When SrGaGeH (P3m1) is calculated with r2SCAN+rVV10, the V/N is 19 Å³/atom.

We ran r2SCAN+rVV10 on RbCd4As3 (P4/mmm) and found that its V/N is 26 Å³/atom. Experiment gives RbCd4As3 (R-3m) a volume of 26.70 Å³/atom (200 K, diffraction).

We ran r²SCAN on TiAl3-type TaGa₃ and found that its V/N is 16 Å³/atom. Experiment gives it a volume of 16.05 Å³/atom (diffraction).

We ran r2SCAN+rVV10 on TaOCl₃ (No. 71) and found that its V/N is 24 Å³/atom.

We ran r2SCAN+D4 on HCN (Imm2) and found that its V/N is 13 Å³/atom.

We ran r²SCAN on Hg₅Sn₃ (No. 63) and found that its V/N is 30 Å³/atom.

When Ca₂Mg₃Hg₃ (No. 193) (without spin polarization) is calculated with r²SCAN, the V/N is 27 Å³/atom.

We ran r²SCAN on Bi2InS4Cl (C2/m) and found that its V/N is 24 Å³/atom.

We ran r²SCAN on HfAu3 (Pmmn) and found that its V/N is 18 Å³/atom.

When Li₃Ca₃As₂N (No. 157) is calculated with r²SCAN, the V/N is 19 Å³/atom.

We ran HSE06 on zinc-blende GaSb (F-43m) and found that its V/N is 29 Å³/atom.

When AcC₆ (No. 191) is calculated with r²SCAN, the V/N is 12 Å³/atom.

We ran r2SCAN+rVV10 on Na₂HgPb (No. 225) and found that its V/N is 25 Å³/atom.

We ran r²SCAN on LiZn₃ (No. 194) and found that its V/N is 14 Å³/atom.

We ran r²SCAN on NaNbO2(OH)2 (Pnc2) and found that its V/N is 10 Å³/atom.

When skutterudite CoAs₃ (No. 204) is calculated with r²SCAN, the V/N is 17 Å³/atom. Measurements on CoAs3 (Im-3) find a volume of 17.26 Å³/atom (diffraction).

We ran r2SCAN+D4 on Y4O5Cl2 (R-3m) and found that its V/N is 17 Å³/atom.

We ran r²SCAN on tsumoite (BiTe) and found that its V/N is 38 Å³/atom. In experiments on it, the volume is 33.94 Å³/atom (diffraction).

We ran vdW-DF3-opt2 on LiW2N4H3 (Pm) and found that its V/N is 8 Å³/atom.

When BaHg₃Te (No. 129) is calculated with r²SCAN, the V/N is 37 Å³/atom.

We ran r²SCAN on Na₂Tl₂SiO₄ (No. 121) and found that its V/N is 19 Å³/atom.

When MgZnGeTe3 (R3m) is calculated with r2SCAN+rVV10, the V/N is 30 Å³/atom.

When LaCd (Pmma) is calculated with r²SCAN, the V/N is 30 Å³/atom. When LaCd (Pm-3m) is measured, the volume is 29.66 Å³/atom (diffraction).

We ran r2SCAN+rVV10 on Hg₃Po₂Cl₂ (No. 199) and found that its V/N is 30 Å³/atom.

When Sb₂O₂(SO₄) (No. 5) is calculated with r2SCAN+D4, the V/N is 15 Å³/atom.

When LiCu₂As₂ (No. 139) is calculated with r²SCAN, the V/N is 16 Å³/atom.

When Cs₂BrCl₅ (No. 14) is calculated with HSE06, the V/N is 41 Å³/atom.

We ran r²SCAN on LiCa₃Ag₂P₃ (No. 38) and found that its V/N is 20 Å³/atom.

When Cs₂NaAlSb₂ (No. 72) is calculated with r²SCAN, the V/N is 37 Å³/atom.

We ran r²SCAN on LiPtAs (F-43m) and found that its V/N is 17 Å³/atom.

We ran r²SCAN on WTcRuGa (No. 216) and found that its V/N is 14 Å³/atom.

We ran PBE on L12 Fe₃Ge and found that its V/N is 12 Å³/atom. Measurements on Fe3Ge (P63/mmc) find a volume of 12.21 Å³/atom (diffraction).